Calculated properties

crystal  symmetry  system  method  remark  result  expt.
Mg8SSe7  P3m1  -  HSE  -  theoretical minimum direct band gap 3.727 eV  -
C8H6N2O2Se4  P-1  +1.6% biaxial strain in the (100) plane, other dimensions held  rev-vdW-DF2  -  hole effective mass mh* harmonically averaged over directions 0.539 m₀  -
Ti7Co  No. 200  -  MACE-MPA-0 (machine-learned potential)  -  elastic tensor component C11 137.1 GPa; elastic tensor component C12 109.5 GPa; elastic tensor component C44 -3.00 GPa  -
GaAl3P2As2  No. 38  -2.4% biaxial strain parallel to (010)  r²SCAN  -  energy difference ΔE with respect to the unstrained lattice 13.92 meV/atom; average of the two in-plane principal stresses (tension taken as positive) -4.366 GPa  -
AgGa6Sn  Amm2  -  r²SCAN  -  average DOS within approximately ±0.4 eV of the Fermi level 0.354 states/eV per atom  -
InAlSb2  No. 186  -  rev-vdW-DF2  -  volume per atom 30.1 Å³ per atom  -
HfO3  No. 63  -1% biaxial strain parallel to (010)  MS0  -  median of the energy distribution of optical transitions 10.12 eV  -
Ba2Ag4InSi3  P-4m2  -  GGA-PBEsol  -  volume per atom 22.2 Å³ per atom  -
CaRuO4  No. 141  -3% biaxial strain parallel to (001)  MACE-MPA-0 (machine-learned potential)  -  volume per atom 14.8 Å³ per atom  -
Sc6MoO12  R-3  -  GGA-PBEsol  -  low-frequency dielectric constant 39.4  -
COS (carbonyl sulfide)  No. 160  -  HSE06+D3  -  theoretical Eg 6.19 eV  -
Cu2O (copper(I) oxide)  No. 136  -  MN15-L  -  theoretical Eg 0.00 eV  Cu2O (cubic cuprite, Pn-3m): band gap = 2.17 eV (4 K, optical spectroscopy)
Zr2Mn3Al  No. 166  5 GPa  optB88-vdW  -  average DOS within approximately ±0.2 eV of the Fermi level 1.057 states/eV per atom  -
Mo3WSe8  No. 8  -  r2SCAN+rVV10  doubtful: it includes the strain energy of another functional's geometry  ΔE relative to the R3m configuration 0.095 meV/atom  -
Mg5Pd3  No. 65  -  r²SCAN  -  volume per atom 16.8 Å³ per atom  -
URh2Si2  No. 139  -  HSE  -  volume per atom 16.2 Å³ per atom  volume = 16.08 Å³/atom (diffraction)
Sr3In3Ge2NbO14  P321  -  MACE-MPA-0 (machine-learned potential)  -  E_f -2.34 eV atom⁻¹  -
MoNi9Bi2  No. 123  -  MS2  doubtful: it includes the strain energy of another functional's geometry  E_f 0.14 eV atom⁻¹  -
AgCdAlTe3  No. 8  -0.8% biaxial strain parallel to (001)  GGA-PBEsol  -  volume per atom 31.2 Å³ per atom  -
NbTaS2Se2  No. 12  -  rev-vdW-DF2  -  E_f -1.00 eV atom⁻¹  -
Hf5Au3  P4/mmm  -  PET-OMat-S (machine-learned potential)  -  volume per atom 20.3 Å³ per atom  -
TiMoFe2As4  Pm  on the lattice of CrMoFe2As4  HSE  -  net magnetic moment μ 0.75 Bohr magnetons per atom  -
Ta2Os  No. 164  -  MACE-MPA-0 (machine-learned potential)  -  elastic tensor component C44 84.44 GPa; νH 0.369; longitudinal sound velocity vl (polycrystalline) 4.819 km s⁻¹; shear sound speed (polycrystalline) 2.197 km s⁻¹; Debye temperature derived from elastic moduli 288.3 K  -
BaFePtP2  No. 22  -  HSE  -  E_f -0.85 eV atom⁻¹  -
Ta2TiSiC4  No. 156  P3m1 configuration, 10% heteroatomic pairs  GGA-PBEsol  -  relative energy taking the P3m1 atomic ordering with 40% unlike-species pairs as zero 5.786 meV/atom  -
Rb3SiH7  No. 127  -  PET-MAD-S 1.6 (machine-learned potential)  -  E_f -0.22 eV atom⁻¹  -
MgZr3N  No. 221  -  r²SCAN  -  lattice parameter a 4.519 Å; density 5.616 g cm⁻³; average nearest-neighbor distance 2.446 Å  -
Ta2GaC MAX phase  -  +1% biaxial strain parallel to (0001)  r²SCAN  -  lattice parameter a 3.139 Å; lattice constant c 13.44 Å; density 12.85 g cm⁻³; average nearest-neighbor distance 2.339 Å; minimum first-shell coordination distance d_min of C 2.184 Å; largest C–ligand distance in the first coordination shell 2.184 Å  unstrained Ta2GaC (MAX phase, P63/mmc): a = 3.1, c = 13.57 Å; unstrained Ta2GaC (P63/mmc): density = 13.01 g/cm³ (X-ray diffraction)
titanite-type CaGe2O5  C2/c  at 4 GPa  GLLB-SC  -  electron band mass 0.40 m₀  -
K2PdCu2Cl8  No. 12  -  HSE  doubtful  electron band mass 2.39 m₀  -
C18H10Br2N2O4  P21/c  -  r2SCAN+D3(BJ)  doubtful: the cell's symmetry or starting geometry may have kept it from a lower structure  theoretical Eg 0.00 eV  -
ZnMn2CrO6  No. 146  -  r²SCAN  -  average DOS within approximately ±0.2 eV of the Fermi level 0.209 states/eV per atom; spin polarization ratio near the Fermi energy 100 %; maximum local spin moment 3.323 Bohr magnetons  -